tetragonal Ga1 Si1 Sr1 Zn2 in I4mm, uniaxial strain ε = +2.4% along [100] by HSE06 => V/N 20 Å³ per atom
Ba2NI in R-3m by PET-OMAD-S (machine-learned potential) => V/N 31 Å³ per atom
monoclinic S4 Sn5 Te1 in C2/m by HSE06 => V/N 26 Å³ per atom
monoclinic Au2 O6 Sc1 Y1 in P2/m by PBEsol => V/N 14 Å³ per atom
K2NiF4-type Ba₂SnO₄ by rigid-ion Morse (force field) => V/N 16 Å³ per atom; vs experiment: volume = 16.17 Å³/atom (diffraction)
trigonal As2 Lu1 Mg2 in P-3m1 by r²SCAN => V/N 21 Å³ per atom
cubic Hf3 Te1 in Pm-3m by LDA => V/N 20 Å³ per atom
trigonal Sn1 Ta1 Te6 Zr1 in P3m1 by rVV10 => V/N 31 Å³ per atom
monoclinic O3 Pb1 Zr1 in P2₁/m, under an applied pressure of 8 GPa by PET-OMat-S (machine-learned potential) => V/N 13 Å³ per atom; vs experiment: O3 Pb1 Zr1 (Pbam) at ambient pressure: volume = 14.27 Å³/atom (100 K, diffraction)
orthorhombic Ag5 Cd1 Hf6 in Cmm2 by N12 => V/N 19 Å³ per atom
hexagonal Ba1 Hg1 O2 in P6₃/mmc by rVV10 => V/N 24 Å³ per atom; vs experiment: Ba1 Hg1 O2 (P6322): volume = 20.59 Å³/atom (diffraction)
trigonal Hf2 S1 Se5 Sn1 in P3m1 by vdW-DF2 => V/N 28 Å³ per atom